Calculated properties

Task: estimate the PET-OMat-S (machine-learned potential) result for Li2TaNbO6 (space group C2/m) (+2.4% uniaxial strain along [100]).
Answer: V/N 13.1 Å^3/atom

Q: What does DFT-PBEsol give for rhombohedral HfTa2Nb2N5 (space group R-3m, No. 166)?
A: The V/N is 10.6 Å^3/atom.

Task: estimate the DFT-PBE result for monoclinic ordered InAs0.75Sb0.25 (space group Cm, No. 8).
Answer: V/N 31.6 Å^3/atom

Task: estimate the PBE+D3(BJ) result for rhombohedral WSeTe (space group R3m, No. 160).
Answer: V/N 22.0 Å^3/atom

Q: What does r2SCAN+D3(BJ) give for monoclinic ordered NbS0.75Te1.25 (space group Pm, No. 6)?
A: The V/N is 24.7 Å^3/atom.

Q: What does DFT-PBEsol give for cubic barium metastannate (space group Pm-3m, No. 221)?
A: The V/N is 14.1 Å^3/atom.
Experimentally, BaSnO3 (Pm-3m) has a volume of 13.87 Å³/atom (diffraction).

Q: What does PBE+D3(BJ) give for 3R-MoSSe (space group R3m)?
A: The V/N is 18.3 Å^3/atom.

Task: estimate the PET-MAD-S 1.6+D3(BJ) (machine-learned potential) result for trigonal ordered GaAs0.875P0.125 (space group P3m1, No. 156).
Answer: V/N 22.1 Å^3/atom

Task: estimate the DFT-PBEsol result for B20 MnSi (space group P213) (+1.6% uniaxial strain along [111]).
Answer: V/N 11.3 Å^3/atom
Experiment gives unstrained MnSi (P213) a volume of 11.84 Å³/atom (diffraction).

Task: estimate the MACE-MPA-0 (machine-learned potential) result for wurtzite lithium iodide.
Answer: V/N 33.7 Å^3/atom
Experiment gives LiI (Fm-3m) a volume of 27.00 Å³/atom (diffraction).

Q: What does DFT-PBE give for Cs2SnI6 (space group Fm-3m)?
A: The V/N is 46.9 Å^3/atom.
When it is measured, the volume is 43.67 Å³/atom (293 K, diffraction).

Task: estimate the DFT-PBEsol result for hexagonal dinickel germanide (space group P63/mmc, No. 194).
Answer: V/N 11.5 Å^3/atom

Q: What does SevenNet-0 (machine-learned potential) give for cubic copper dioxide (space group Fd-3m, No. 227) (under 4 GPa)?
A: The V/N is 11.2 Å^3/atom.
As measured, CuO2 (Fmmm) at ambient pressure has a volume of 18.93 Å³/atom (diffraction).

Q: What does DFT-PBE give for InAlSb2 (space group R3m) (at 1.5 GPa)?
A: The V/N is 32.2 Å^3/atom.

Task: estimate the MACE-MPA-0 (machine-learned potential) result for Hf3V3C4 (space group P3m1).
Answer: V/N 13.2 Å^3/atom

Task: estimate the DFT-PBEsol result for TaNbW5Mo (space group R3m) (-1.6% biaxial strain in the (0001) plane).
Answer: V/N 15.8 Å^3/atom

Q: What does PET-OMat-S (machine-learned potential) give for orthorhombic TiVO4 (space group Cmmm, No. 65) (+1.2% isotropic strain within the (100) plane)?
A: The V/N is 10.7 Å^3/atom.

Task: estimate the SevenNet-0 (machine-learned potential) result for zinc-blende Si0.5Ge0.5.
Answer: V/N 21.9 Å^3/atom

Q: What does PET-OMat-S (machine-learned potential) give for rhombohedral germanium(II) telluride?
A: The V/N is 28.3 Å^3/atom.
Experimentally, GeTe (Fm-3m) has a volume of 26.81 Å³/atom (diffraction).

Task: estimate the PET-OMAD-S (machine-learned potential) result for orthorhombic ZrTi2VSi4 (space group Pmmm, No. 47).
Answer: V/N 14.6 Å^3/atom

Q: What does DFT-PBE give for monoclinic ordered Ba0.5Sr0.5TiO3 (space group Pm, No. 6) (under 6 GPa)?
A: The V/N is 12.3 Å^3/atom.

Q: What does rev-vdW-DF2 give for Pb2SeS (space group P4mm)?
A: The V/N is 28.0 Å^3/atom.

Task: estimate the DFT-PBE result for HfZr3O8 (space group P-4m2) (-1.5% biaxial strain in the (001) plane).
Answer: V/N 11.2 Å^3/atom

Q: What does DFT-PBE give for monoclinic titanium orthosilicate (space group C2, No. 5)?
A: The V/N is 20.9 Å^3/atom.

Task: estimate the DFT (LDA) result for trigonal W2ReO9 (space group P-3m1, No. 164).
Answer: V/N 13.4 Å^3/atom

Task: estimate the DFT-PBEsol result for monoclinic ZnInGaTe4 (space group C2, No. 5) (-1.5% isotropic strain within the (001) plane).
Answer: V/N 30.4 Å^3/atom

Q: What does DFT-PBE give for orthorhombic ordered Sn0.25Ge0.5Si0.25O2 (space group Pmmm, No. 47) (+1.5% isotropic strain within the (001) plane)?
A: The V/N is 10.3 Å^3/atom.

Q: What does AM05 give for orthorhombic AsNbSe4 (space group Cmmm, No. 65)?
A: The V/N is 24.2 Å^3/atom.

Q: What does CHGNet 0.3.0 (machine-learned potential) give for tetragonal V2RuFe (space group P4/mmm, No. 123) (+0.8% isotropic strain within the (100) plane)?
A: The V/N is 12.8 Å^3/atom.

Task: estimate the DFT-PBEsol result for GeSiCSn (space group R3m).
Answer: V/N 18.4 Å^3/atom

Q: What does MACE-MPA-0 (machine-learned potential) give for rhombohedral Ni4AuCuSn2 (space group R-3m, No. 166)?
A: The V/N is 14.1 Å^3/atom.

Q: What does PET-OMat-S (machine-learned potential) give for hexagonal YCo3B2 (space group P6/mmm, No. 191) (+1% isotropic strain within the (0001) plane)?
A: The V/N is 11.0 Å^3/atom.
Experiment gives unstrained YCo3B2 (P6/mmm) a volume of 11.11 Å³/atom (diffraction).